Simulation summary

Q: What does r2SCAN give for tetragonal CdZnOS in #129?
A: The atomic volume is 17 Å³/atom.

Task: estimate the MACE-MPA-0 (machine-learned potential) result for tetragonal LaCoAl5 in #123 (at a pressure of 4.5 GPa).
Answer: atomic volume 18 Å³/atom

Q: What does HSE06 give for rhombohedral ZnPb3S3Se in #160?
A: The atomic volume is 24 Å³/atom.

Task: estimate the PBEsol result for tetragonal Ti2Zn5Ir in #139.
Answer: atomic volume 14 Å³/atom

Q: What does r2SCAN give for tetragonal ScTiP in #129?
A: The atomic volume is 17 Å³/atom.

In the lab, In2S3 (R-3c) shows a volume of 21.83 Å³/atom (diffraction).
Q: What does LDA give for corundum-type indium(III) sulfide?
A: The atomic volume is 21 Å³/atom.

Q: What does rVV10 give for monoclinic TlCdFCl2 in #11?
A: The atomic volume is 25 Å³/atom.

Task: estimate the EAM (force field) result for hexagonal TaCu3 in #187.
Answer: atomic volume 13 Å³/atom

Q: What does PET-OMat-S+D3(BJ) (machine-learned potential) give for tetragonal Mg2AuGaSe4 in #121?
A: The atomic volume is 25 Å³/atom.

Q: What does PET-MAD-S 1.6 (machine-learned potential) give for monoclinic Mg4CdZnSe6 in #10?
A: The atomic volume is 21 Å³/atom.

Q: What does PBEsol give for cubic CaAgRhH6 in #216?
A: The atomic volume is 9 Å³/atom.

Task: estimate the PBEsol result for monoclinic GaB3Sb2As2 in #8.
Answer: atomic volume 18 Å³/atom

Q: What does PET-OMat-S (machine-learned potential) give for triclinic CuAgB2Se4 in #2?
A: The atomic volume is 20 Å³/atom.

Measurements on CuAlSe2 (I-42d) find a volume of 21.54 Å³/atom (diffraction).
Q: What does rVV10 give for CuAu-ordered copper aluminum diselenide?
A: The atomic volume is 22 Å³/atom.

Q: What does HSE12 give for orthorhombic Y2ZnGa in #38?
A: The atomic volume is 24 Å³/atom.

Measurements on WS2 (P63/mmc) find a volume of 17.68 Å³/atom (diffraction).
Task: estimate the r2SCAN+D3(BJ) result for tungstenite (tungsten disulfide) in #194.
Answer: atomic volume 18 Å³/atom